Task: estimate the G0W0 with the Bethe-Salpeter equation (from r2SCAN) result for Ba₂ZnPdO₄ (space group C2/c, no. 15).
Answer: calculated optical gap E_opt from G_0W_0 plus the Bethe-Salpeter equation 1.69 eV, lowest G₀W₀-BSE excitation energy at Q = 0 1.77 eV and binding energy Eb of the lowest singlet exciton (G₀W₀ bands) 1.00 eV

Q: What does G0W0 with the Bethe-Salpeter equation (from r2SCAN) give for KNbO₂ (space group P6₃/mmc, no. 194) (remark: estimated for the indirect exciton, with the direct one at 2.12 eV)?
A: The calculated optical gap E_opt from G_0W_0 plus the Bethe-Salpeter equation is 1.81 eV.

Q: What does G0W0 with the Bethe-Salpeter equation (from r2SCAN) give for MgSiF₆ (space group P3̄1c, no. 163)?
A: The calculated optical gap E_opt from G_0W_0 plus the Bethe-Salpeter equation is 12.05 eV, the lowest G₀W₀-BSE excitation energy at Q = 0 is 12.09 eV and the calculated exciton binding energy included in the optical gap is 1.70 eV.

As measured, NbSbO4 (Pna21) has a band gap of 3.1 eV (powder, diffuse reflectance).
Task: estimate the G0W0 with the Bethe-Salpeter equation (from r2SCAN) result for stibiocolumbite (NbSbO₄) (remark: estimated for the indirect exciton, with the direct one at 3.96 eV).
Answer: calculated optical gap E_opt from G_0W_0 plus the Bethe-Salpeter equation 3.76 eV

Measurements on SrB4O7 (Pmn21) find an optical gap of 10.33 eV (orthorhombic Pmn21, optical absorption edge).
Task: estimate the G0W0 with the Bethe-Salpeter equation (from r2SCAN) result for SrB₄O₇ (space group Pmn2₁, no. 31) (remark: estimated for the indirect exciton, with the direct one at 9.98 eV).
Answer: calculated optical gap E_opt from G_0W_0 plus the Bethe-Salpeter equation 9.59 eV

Q: What does G0W0 with the Bethe-Salpeter equation (from r2SCAN) give for CaBe(CO3)2 (space group C2) (remark: estimated for the indirect exciton, with the direct one at 7.01 eV)?
A: The calculated optical gap E_opt from G_0W_0 plus the Bethe-Salpeter equation is 6.84 eV.

Task: estimate the G0W0 with the Bethe-Salpeter equation (from r2SCAN) result for LaAuO₃ (space group Pnma, no. 62) (remark: estimated for the indirect exciton, with the direct one at 2.14 eV).
Answer: calculated optical gap E_opt from G_0W_0 plus the Bethe-Salpeter equation 2.03 eV

Q: What does G0W0 with the Bethe-Salpeter equation (from r2SCAN) give for SrBPO5 (space group P31)?
A: The calculated optical gap E_opt from G_0W_0 plus the Bethe-Salpeter equation is 8.30 eV, the lowest G₀W₀-BSE excitation energy at Q = 0 is 8.30 eV and the calculated exciton binding energy included in the optical gap is 0.76 eV.